Task: estimate the PET-OMat-S (machine-learned potential) result for orthorhombic Zr2AuZn [No. 47].
Answer: bulk modulus 110 GPa

Q: What does PET-OMAD-S+D3(BJ) (machine-learned potential) give for tetragonal In2GaAl3As6 [No. 115]?
A: The mean lattice thermal conductivity at 300 K is 13.13 W/(m K), the lattice thermal conductivity across the c axis at 300 K is 15.20 W/(m K), the lattice thermal conductivity along the c axis at 300 K is 8.978 W/(m K) and the mean lattice thermal conductivity at 300 K with a single isotope of each element is 13.17 W/(m K).

Q: What does LDA+U give for rhombohedral ordered MgS0.5Se0.25Te0.25 [No. 160]?
A: The calculated smallest direct gap is 1.263 eV.

Task: estimate the DFT (PBEsol) result for zircon-type yttrium orthovanadate (at a pressure of 3 GPa) (remark: without LO-TO splitting).
Answer: highest zone-center phonon 918 cm-1
When YVO4 (I41/amd) at ambient pressure is measured, the highest zone-centre phonon is 891 cm⁻¹ (powder, FT-Raman).